Computed values

a hydrogen-like model (on r2SCAN's band mass) run on Zn2Si2SbAs3 [C2], Si antisite on the Sb site (remark: a hydrogen-like estimate) finished: acceptor energy level E_A measured from the top of the valence band = 0.02 eV, min(E_T − E_V, E_C − E_T) for the deepest defect level = 0.02 eV
r2SCAN run on double perovskite Sr2FeReO6 [I4/m], neutral O vacancy, O-rich finished: formation enthalpy = 4.69 eV
HSE06, as a correction to r2SCAN+rVV10 run on Tl2ZrTe3 [P21/m], (001) surface finished: IP (HSE06) = 3.64 eV, electron affinity χ calculated with HSE06 = 3.41 eV
r2SCAN run on MoZn3 [I4/mmm] finished: bulk modulus K = 140 GPa
r2SCAN run on BaAl2Ge2 [I4/mmm], (105) surface plane finished: work function Φ = 3.18 eV
r2SCAN run on Lu4Zr3O12 [P-1] finished: G-modulus = 82 GPa, Young's modulus = 212 GPa
r2SCAN+rVV10 run on ScSbO3 [R3m] finished: total magnetic moment per atom = 0.00 μ_B/atom
r2SCAN run on CaRh [Pm-3m] finished: total magnetic moment per atom = 0.00 μ_B/atom
r2SCAN+U run on Fe2WO6 [P42/mnm] finished: volume = 10.7 A^3/atom [expt.: Fe2WO6 (Pbcn): volume = 10.59 Å³/atom (diffraction)]
r2SCAN run on kagome-staircase Ni3V2O8, (110) surface plane finished: surface energy per unit area = 1.07 J/m²
r2SCAN+U run on ZnAl2O4 spinel finished: volume = 9.4 A^3/atom [expt.: volume = 9.46 Å³/atom (diffraction)]
r2SCAN run on In5As3Se3 [Pmm2], (132) surface plane finished: surface energy per unit area = 0.51 J/m²
r2SCAN run on ThNi2Ge2 [I4/mmm] finished: volumetric mass density = 9.81 g cm⁻³, energy above the convex hull of competing phases = 21 meV atom⁻¹, atomization energy per atom = 5.32 eV/atom, D(E_F) = 0.50 per eV per atom
r2SCAN+rVV10 run on Sc6Sb5Se [C2/m] finished: elongation of the equilibrium crystal shape = 1, flatness of the Wulff polyhedron = 1, average surface energy γ_avg of the Wulff particle = 0.701 J/m², 5 nm particle formation energy = -1.096 eV/atom, ECS sphericity = 0.81
HSE06+D3 run on BeAl2SiN4 [I-42m] finished: computed bandgap = 4.69 eV
r2SCAN run on ScAl3 [P63/mmc] finished: current spin polarization (I_maj − I_min)/(I_maj + I_min) = 0.00 %, min. plasma freq. over all directions = 5.03 eV, free-carrier plasma frequency along the direction where it is highest = 5.07 eV, ρλ = 12.8 10⁻¹⁶ Ω m², best-axis ρλ product = 12.3 10⁻¹⁶ Ω m², ρλ along the worst axis = 13.1 10⁻¹⁶ Ω m²
PBEsol run on η-Hf3N2 [R-3m] finished: formation enthalpy = -1.57 eV/atom
r2SCAN+rVV10 run on Mo2Zn9Ga3 [P-3m1] finished: volume = 15.6 A^3/atom
r2SCAN run on RuCuBe2 [P4/mmm], (311) surface finished: work function Φ = 4.66 eV
r2SCAN run on InAl2N3 [Cmc21], (010) surface plane finished: surface energy per unit area = 2.02 J/m²
the study of doping limits (r2SCAN+rVV10, against HSE06's band edges) run on CdAlSbTe [Pmn21] finished: depth of the n-type pinning level below the bottom of the conduction band = 0.45 eV
r2SCANh run on PbHg7Zn24S32 [Cm] finished: volume = 21.2 A^3/atom
r2SCAN+rVV10 run on LiSn3Te4 [Cmmm], (010) surface plane finished: surface energy per unit area = 0.33 J/m²
r2SCAN run on LiMgPd2 [Fm-3m] finished: computed bandgap = 0.00 eV